Calculated properties

| formula | symmetry | experimental value | functional | formation energy per atom [eV atom⁻¹] |
|---|---|---|---|---|
| LiBr·2H₂O | P2₁/c, monoclinic | LiBr(H2O)2 (phase not stated): formation enthalpy = -230.1 kcal/mol (298 K) | r²SCAN+rVV10 | -1.27 |
| ZnCuBi₂Ba₂F₁₄ | C2/c, monoclinic | - | r²SCAN+U | -2.96 |
| Sr₃Ru₄Ge₄ (strontium ruthenium germanide) | I4̄3m, cubic | - | r2SCAN | -0.51 |
| Sr-Ag-Au compound Sr₆Ag₅Au | Cmmm, orthorhombic | - | r2SCAN | -0.32 |
| Y₅Si₂B₈ | P4/mbm, tetragonal | - | r2SCAN | -0.75 |
| Ti-Rh-Pt compound TiRh₂Pt₅ | Pbam, orthorhombic | - | r2SCAN | -0.47 |
| CrPS₃ | Pnma, orthorhombic | - | r²SCAN+rVV10 | -0.57 |
| CsLiCrO₄ (cesium lithium chromium oxide) | P2₁/c, monoclinic | - | r2SCAN | -2.17 |
| RbLaHgTe3 | Cmcm | - | r²SCAN+rVV10 | -1.23 |
| TiAt₂O₇ | Cmcm, orthorhombic | - | r2SCAN | -1.23 |
| La₂PdPtGe₄ (lanthanum palladium platinum germanide) | Amm2, orthorhombic | - | r2SCAN | -0.95 |
| C₁₅H₁₇N₃O₂ | P2₁, monoclinic | - | r²SCAN+rVV10 | -0.13 |
| Sc₃MgO (scandium magnesium oxide) | Cm, monoclinic | - | r2SCAN | -1.23 |
| V-Mn-Ir-Al compound VMnIrAl | F4̄3m, cubic | - | r2SCAN | -0.58 |
| Ba-Pd-Ga compound Ba₃Pd₃Ga₈ | Immm, orthorhombic | - | r2SCAN | -0.58 |
| ErIrGe (erbium iridium germanide) | Pnma, orthorhombic | - | r2SCAN | -1.05 |
| Sr₆CdHfB₆O₁₈ | R3̄, rhombohedral | - | r2SCAN | -3.00 |
| Mo3Pd2N | P4132 | - | r2SCAN | -0.24 |
| Na₂HgAuBr₆ (sodium mercury gold bromide) | P1, triclinic | - | r²SCAN+rVV10 | -0.88 |
| TeSeI2 | Cm | - | r²SCAN+rVV10 | -0.01 |
| Mn3Fe | P21/m | - | r2SCAN | 0.07 |
| Nb3Co8Al | R3m | - | r2SCAN | -0.11 |
| SrIr₄SnP₂ (strontium iridium tin phosphide) | P4/mmm, tetragonal | - | r2SCAN | -0.65 |
| HfAu6Al | C2/m | - | r2SCAN | -0.34 |
| I₃Cl | Cmc2₁, orthorhombic | - | r²SCAN+rVV10 | -0.06 |
| Rb₂Cu₂NiF₆ (rubidium copper nickel fluoride) | C2/m, monoclinic | - | r²SCAN+U | -2.11 |
| SnRb₂AsH | P2₁/m, monoclinic | - | r²SCAN+rVV10 | -0.43 |
| Hf5Ga3 | P63/mcm | formation enthalpy = -363.2 kJ/mol, or -0.4705 eV/atom (298 K, direct synthesis calorimetry) | r2SCAN | -0.51 |
| Sr-Rh-Zn compound SrRh₂Zn | R3̄m, rhombohedral | - | r2SCAN | -0.34 |
| C₁₄H₁₄O₂Se₂ | P1̄, triclinic | - | r²SCAN+rVV10 | -0.12 |
| RbCuHfSe2S | Cmcm | - | r2SCAN | -1.36 |
| Sn₃As₂S₆ | P3̄, trigonal | - | r²SCAN+rVV10 | -0.27 |